Simulation summary

| Crystal | Symmetry | measured | Functional | Remark | Result |
|---|---|---|---|---|---|
| tetragonal ZnNiLaGe2 | P4/nmm, #129 | - | DFT-r2SCAN | - | C11 178 GPa; C12 47.9 GPa; C13 73.4 GPa; C33 153 GPa; C44 67.8 GPa; C66 47.0 GPa |
| monoclinic HgCu2Cs3F9 | C2, #5 | - | r2SCAN+U | - | electron occupation of the 5p subshell per cesium atom 6.0; mean energy of the filled cesium 5p states measured from the valence band edge -5.17 eV; electron occupation of the 3d subshell per copper atom 9.1; mean energy of the filled copper 3d states measured from the valence band edge -2.81 eV; electron occupation of the 5d subshell per mercury atom 9.9; mean energy of the filled mercury 5d states measured from the valence band edge -4.37 eV |
| orthorhombic NiMo12Si3 | Pmmm, #47 | - | DFT-r2SCAN | - | absorptive part ε_2 of the interband dielectric function averaged from 800 to 2500 nm 61 |
| monoclinic In2IrCa8 | C2/m, #12 | - | DFT-r2SCAN | metallic, and in good metals electrons carry most of the heat | B/G 1.98; P-wave velocity V_P 3.73 km/s; transverse sound velocity 2.05 km/s; Debye sound velocity v_D 2.29 km/s; Debye temperature θ_D 216 K; minimal lattice thermal conductivity (k_min) 0.44 W/m-K |
| tetragonal PtScBa | P4/nmm, #129 | - | r2SCAN+rVV10 | - | free-carrier plasma energy without interband screening 2.51 eV; minimum unscreened plasma energy over polarizations 1.69 eV; lowest plasmon energy ħω_pl 9.93 eV; plasmonic FOM (−Re ε/Im ε) at 633 nm 0.36; fraction of incident sunlight absorbed by an opaque specimen 48 %; luminous transmittance of a 10 nm thick film 40 % |
| orthorhombic AgEu | Pnma, #62 | volume = 29.95 Å³/atom (diffraction) | DFT-r2SCAN | - | volume per atom 28.9 Å³ per atom |
| monoclinic Ga5ZnAg | C2/c, #15 | - | DFT-r2SCAN | - | spectral width of the indefinite-permittivity range 0.00 eV; absorptive part ε_2 of the interband dielectric function averaged from 800 to 2500 nm 109 |
| tetragonal NpOS | P4/nmm, #129 | - | DFT-r2SCAN | - | enthalpy of formation -2.85 eV/atom |